First-principles data

crystal & space group & case & functional & remark & result & measured \\
\hline
Na$_{2}$Zn$_{11}$Al$_{6}$ & R$\bar{3}$m & wavelength: 633, thickness: 10 & PBEsol & - & minimum plasma frequency over polarization directions 4.64 eV; intermediate principal plasma energy normalized to the largest 0.81; R(633 nm) 82 %; plasmonic FOM (−Re ε/Im ε) at 633 nm 1.18; L* colour parameter 92; a* 0.00 & - \\
YF$_{2}$ (yttrium difluoride) & I4/mmm & - & r2SCAN & - & volume per atom 14 A^3/atom & - \\
Tl2SiS4 & P-1 & - & r2SCAN+rVV10 & - & bulk modulus 24 GPa & - \\
LiLu$_{2}$O$_{2}$(BO$_{3}$) & Pbam & - & HSE06 & - & volume per atom 12 A^3/atom & - \\
HfTa$_{8}$MoGa$_{2}$ & Cccm & (100) surface plane & r2SCAN & - & work function Φ 3.9 eV & - \\
TlAgI$_{2}$ & I4/mcm & - & G0W0 with spin-orbit coupling & - & calculated VBM–CBM gap 2.4 eV & - \\
Pt$_{3}$InGa$_{2}$ & P6/mmm & - & PBEsol & - & net magnetic moment μ 0.0 μ_B/atom & - \\
TaW & Imma & - & r2SCAN & - & volume per atom 17 A^3/atom & - \\
Sr4Be2Al6O3(BO3)8 & R32 & - & r2SCAN, of the electrons alone, at long wavelengths & - & birefringence magnitude 0.088; refractive index 1.523 & - \\
Zn3N2 & Ia-3 & - & HSE06 & - & calculated VBM–CBM gap 0.9 eV & Zn3N2 (cubic anti-bixbyite, Ia-3): band gap 1.2 eV (film, optical transmittance and reflectance) \\
Ni$_{3}$TeO$_{6}$ (nickel orthotellurate) & Ia$\bar{3}$ & - & r2SCAN & - & maximum local magnetic moment 1.63 μB; volume magnetization μ$_{0M}$ 0.00 T; magnetic energy difference ΔE = E$_{other}$ − E$_{FM}$ (lowest-energy other order) -8 meV per magnetic atom & Ni3TeO6 (R3): ordered moment 2.03 μB (for Ni, neutron powder diffraction) \\
CaMgMn$_{2}$O$_{4}$ & Pmn2$_{1}$ & - & r2SCAN & without LO-TO splitting & maximum zone-center phonon frequency (no LO-TO splitting) 562 cm-1 & - \\
MgPt$_{5}$Si & P4/mmm & (112) surface plane & r2SCAN & - & E$_{surf}$ 1.7 J m⁻² & - \\
Sr$_{2}$SiO$_{4}$ (strontium orthosilicate) & P2$_{1}$/c & - & HSE06 & - & calculated VBM–CBM gap 6.2 eV & - \\
Sr4IrO6 & R-3c & - & HSE06 & - & calculated minimum direct band gap 1.44 eV & - \\
Sc$_{3}$ZrN$_{3}$ & I$\bar{4}$3m & - & r2SCAN & - & volume per atom 13 A^3/atom & - \\
Ti$_{2}$Pt$_{9}$Sn & P$\bar{3}$m1 & - & r2SCAN with the coupling to phonons & - & electronic specific heat coefficient γ calculated with r2SCAN 8.62 mJ/(mol K²) & - \\
Zr6RuSi2 & P-62m & (11-20) surface & r2SCAN & - & E$_{surf}$ 1.8 J m⁻² & - \\
TiNb$_{2}$C$_{3}$ & Immm & (103) surface plane & r2SCAN & - & E$_{surf}$ 1.7 J m⁻² & - \\
GaAlB$_{2}$O$_{6}$ & C2/c & - & MPB, on r2SCAN with the gap of HSE06 & - & lower wavelength bound of a waveguide's anomalous-dispersion regime 467 nm & - \\
NbSiO$_{4}$ & I4$_{1}$/amd & - & HSE06 & - & calculated minimum direct band gap 2.58 eV & - \\
Mg5Ag2Sb4 & I-4 & (112) surface & r2SCAN & - & E$_{surf}$ 0.4 J m⁻² & - \\
RbCrTiV$_{2}$O$_{8}$ & P$\bar{1}$ & - & r2SCAN+U & - & modulus of rigidity 65 GPa; Young's modulus of elasticity 170 GPa & - \\
BaTeF$_{6}$ & P$\bar{1}$ & - & r2SCAN+rVV10 & - & bulk modulus 45 GPa & - \\
Na$_{5}$Ca$_{2}$N & R$\bar{3}$m & - & r2SCAN & - & bulk modulus 15 GPa & - \\
LiPtIn$_{2}$ & Fm$\bar{3}$m & - & r2SCAN+rVV10 & - & ħω_p (largest principal component) 7.39 eV & - \\
MgIn2SnAs4 & I-42m & - & r2SCAN+rVV10 & - & bulk modulus 58 GPa & - \\
NbNi$_{2}$Zn & Pmmn & - & r2SCAN & - & volume per atom 13 A^3/atom & - \\
baddeleyite-type TiO2 & P21/c & - & r2SCANh, of the electrons alone, at long wavelengths & - & birefringence magnitude 0.117; refractive index 2.514 & TiO2 (phase not stated): refractive index 2.5 (white pigment); TiO2 (rutile, P42/mnm): size of the birefringence 0.287 (at 589 nm) \\
TlMg$_{2}$SbO$_{6}$ & R3 & wavelength: 266, thickness: 1000, diameter: 30, bias: 2, gap: HSE06, bands: semilocal, shift: 0.76 & AMSET (on r2SCAN's bands) & with an input set by hand & μ$_{n}$ (photodiode) 118.3 cm² V⁻¹ s⁻¹; μ$_{h}$ (photodiode) 3.5 cm² V⁻¹ s⁻¹ & - \\
langbeinite-type Cs$_{2}$Mg$_{2}$W$_{3}$O$_{12}$ & - & - & r2SCAN+U & - & net magnetic moment μ 0.0 μ_B/atom & - \\
ZnBe$_{4}$Se$_{5}$ & R3m & (11$\bar{2}$6) surface plane & r2SCAN & may be polar & E$_{surf}$ 0.6 J m⁻² & - \\